Formula; Space group; Case; Functional; Remark; Result; experiment
HfSnS2Te2; No. 74; +1.2% (001) biaxial strain; rev-vdW-DF2; -; volume 28.5 A^3/atom; -
CdZn5SSe5; No. 156; -; Stillinger-Weber (force field); -; "C44 27.00 GPa; VRH Poisson's ratio 0.296; longitudinal sound speed in the polycrystalline material 4.498 km/s; transverse acoustic velocity vT in polycrystalline form 2.421 km/s; θD from elastic constants 282.5 K"; -
SnGe2C3Si2; No. 1; -; PET-OMat-S (machine-learned potential); -; volume 14.6 A^3/atom; -
Rb2LaBiS4; No. 10; -; DFT (PBEsol); -; effective mass of electrons 0.40 m_0; -
VFePd4; Cmmm; -; DFT (PBEsol); doubtful; "ρ 10.71 g/cc; average nearest-neighbor distance 2.608 Å; lattice constant a 3.823 Å; b-axis lattice constant 11.26 Å; cell parameter along the c axis 3.835 Å; V-site bond length averaged over the 12 nearest neighbours 2.644 Å"; -
BeMg3S4; No. 121; at the lattice parameters of BeCd3S4; DFT (PBEsol); -; "C13 41.03 GPa; C33 70.91 GPa; C44 34.66 GPa; VRH Poisson's ratio 0.288; longitudinal sound speed in the polycrystalline material 6.479 km/s; transverse acoustic velocity vT in polycrystalline form 3.533 km/s"; -
Ti3VCo4; No. 123; -; DFT (PBEsol); -; magnetic moment per atom 0.52 Bohr magnetons per atom; -
Nb2Co7; C2/m; -1.6% biaxial strain in the (100) plane; DFT (PBEsol); -; "lattice constant a 4.567 Å; b-axis lattice constant 7.833 Å; cell parameter along the c axis 5.973 Å; ρ 9.636 g/cc; average nearest-neighbor distance 2.377 Å; shortest Co nearest-neighbour distance 2.267 Å"; Nb2Co7 (C2/m): a = 4.587, b = 8.151, c = 6.222 Å (synchrotron powder X-ray diffraction, on the paper's own axes)
Hg5Se3Te2; Imm2; -; DFT (PBEsol); -; volume 31.2 A^3/atom; -
WAl2; No. 181; -; SG4; -; volume 15.1 A^3/atom; -
Sr2CaGa2P4; No. 1; +1.5% axial strain in the [100] direction; HSE06 hybrid DFT; -; calculated Eg (direct) 1.937 eV; -
MgCo2Sn; P4/mmm; -; mBEEF; -; volume 13.7 A^3/atom; -
Ti3Ru5; No. 123; -; r2SCAN meta-GGA; -; "C33 398.8 GPa; C44 103.9 GPa; VRH Poisson's ratio 0.300; longitudinal sound speed in the polycrystalline material 6.438 km/s; transverse acoustic velocity vT in polycrystalline form 3.442 km/s; θD from elastic constants 471.4 K"; -
NaAgTlPO4; No. 82; -; DFT (PBEsol); -; formation energy from the elements -1.61 eV/atom; -
InAlO3; Pm-3m; -; r2SCAN meta-GGA; -; "ρ 6.394 g/cc; average nearest-neighbor distance 1.985 Å; lattice constant a 3.667 Å; O-site bond length averaged over the 2 nearest neighbours 1.833 Å"; -
B2NP; No. 51; -; r2SCAN+D3(BJ); -; effective mass of electrons 0.24 m_0; -
BaGe2Te3; No. 164; -; r2SCAN meta-GGA; -; harmonic average of the effective mass of holes over crystal directions 1.750 m_0; -
MoRu5; Cmmm; -; r2SCAN meta-GGA; -; maximum first-shell Ru–neighbour separation r_max 2.725 Å; -
Al4PAsBiSb; Pm; -; DFT (PBEsol); doubtful: the gap is so narrow that the bands may be inverted; harmonic average of the effective mass of holes over crystal directions 0.135 m_0; -
AgInSn; No. 12; -2% axial strain in the [001] direction; mBEEF; -; density of states within about 0.2 eV of the Fermi energy 0.445 states/eV per atom; -
Yb2CN2Cl2; No. 12; -; DFT (PBEsol); -; Yb-site bond length averaged over the 3 nearest neighbours 2.385 Å; -
InSH; No. 6; -1% axial strain in the [001] direction; PET-MAD-S 1.6+D3(BJ) (machine-learned potential); doubtful; "energy relative to the unstrained structure 0.433 meV/atom; uniaxial stress σ (positive in tension) -0.602 GPa"; -
InPbSb; No. 186; -1.5% (0001) biaxial strain; PET-OMAD-S (machine-learned potential); -; volume 30.2 A^3/atom; -
Sb4SSe3Te2; No. 160; -; TASK; -; calculated Eg (direct) 0.813 eV; -
InGa6As7; No. 160; -1.6% (0001) biaxial strain; HSE06 hybrid DFT; -; calculated Eg (direct) 1.017 eV; -
Mg4Pt2GaSn; No. 187; -; mBEEF; -; formation energy from the elements -0.71 eV/atom; -
B1 AlN; -; -; DFT (PBEsol); -; effective mass of electrons 0.39 m_0; -
MgZnHg2SeTe3; No. 39; -; PET-OMat-S (machine-learned potential); -; "Hill-averaged shear modulus GH 15.57 GPa; isotropic Young's modulus in the Voigt–Reuss–Hill (VRH) scheme 41.00 GPa; maximum phonon frequency at Γ (simulation cell) 256.1 cm^-1; relative energy vs. Pmm2 ordering -6.737 meV/atom; VRH Poisson's ratio 0.317; longitudinal sound speed in the polycrystalline material 3.085 km/s"; -
InBiSe2; R3m; R3m order with 55% unlike pairs; DFT-LDA; doubtful: it includes the strain energy of another functional's geometry; relative energy taking the R3m atomic ordering with 40% unlike-species pairs as zero 23.77 meV/atom; -
Sr2ZrPt3Sb4; P-4m2; -1.2% biaxial strain in the (001) plane; TM; -; "density of states within about 0.2 eV of the Fermi energy 0.453 states/eV per atom; energy relative to the unstrained structure 2.154 meV/atom; ⟨σ∥⟩ (tension positive) -1.216 GPa"; -
C8H8BrNO2; No. 4; -; DD-r2SCANH; -; calculated Eg (direct) 5.120 eV; -
Na4Li4HfZrO8; P-1; -; HSE06 hybrid DFT; -; calculated Eg (direct) 5.006 eV; -